Calculated properties

IrPtNi$_2$Si$_4$ [Pm, #6] by GGA-PBEsol -> smallest first-neighbour distance of nickel 2.277 Å, distance from nickel to the furthest atom in its first coordination sphere 2.851 Å
rutile (TiO$_2$), ε_[001] = -1%, uniaxial by GGA-PBE (remark: without LO-TO splitting) -> ω$_{max}$(Γ) 771 cm⁻¹; vs experiment: unstrained TiO2 (rutile, P42/mnm): highest zone-centre phonon = 826 cm⁻¹ (Raman)
Pt2SSeTe2 [Pm, No. 6], ε_biax = -1% in the (001) plane by rev-vdW-DF2 -> DOS near E$_F$ (about ±0.2 eV) 0.324 states/eV per atom, strain energy per atom 1.797 meV per atom, direction-averaged in-plane stress σ$_{ip}$ (positive for tension) -1.176 GPa
BaZrTe6 [Amm2], +1.5% biaxial strain in the (001) plane, other dimensions held by PBE+D3(BJ) -> mean distance to the closest neighbouring atom 3.110 Å, smallest first-neighbour distance of zirconium 2.932 Å, distance from zirconium to the furthest atom in its first coordination sphere 3.228 Å
Fe$_7$CoPdNi$_5$ [P4mm, #99] by vdW-DF-C09 -> DOS near E$_F$ (about ±0.4 eV) 0.925 states/eV per atom, spin polarisation near the Fermi level -28.04 %, maximum local spin moment 2.632 Bohr magnetons
K2NaGaAs2 [Ibam], -1% biaxial strain in the (001) plane by GGA-PBEsol -> strain energy per atom 0.963 meV per atom, direction-averaged in-plane stress σ$_{ip}$ (positive for tension) -0.493 GPa
VNbO$_4$ [Cmmm, #65] by GGA-PBEsol -> net spin moment 0.31 μ_B/atom
Co4Ir2MoW [Amm2, No. 38], applied [001]–[100] shear of +3.6% by r²SCAN -> net spin moment 0.42 μ_B/atom
Pb2NbTaO6 [P4/mmm] by SevenNet-0 (machine-learned potential) -> atomic volume 13.8 A^3/atom
AlBNP [P-6m2, #187] by DFT-LDA (remark: without LO-TO splitting) -> ω$_{max}$(Γ) 1048 cm⁻¹
β-PbO [Pbcm], +4.5% shear strain between [001] and [100] by PBE+D3(BJ) -> mean distance to the closest neighbouring atom 2.262 Å, smallest first-neighbour distance of lead 2.262 Å, distance from lead to the furthest atom in its first coordination sphere 2.510 Å
Fe2Ni [I4/mmm] by r²SCAN (remark: doubtful: it includes the strain energy of another functional's geometry) -> E$_{form}$ -0.03 eV per atom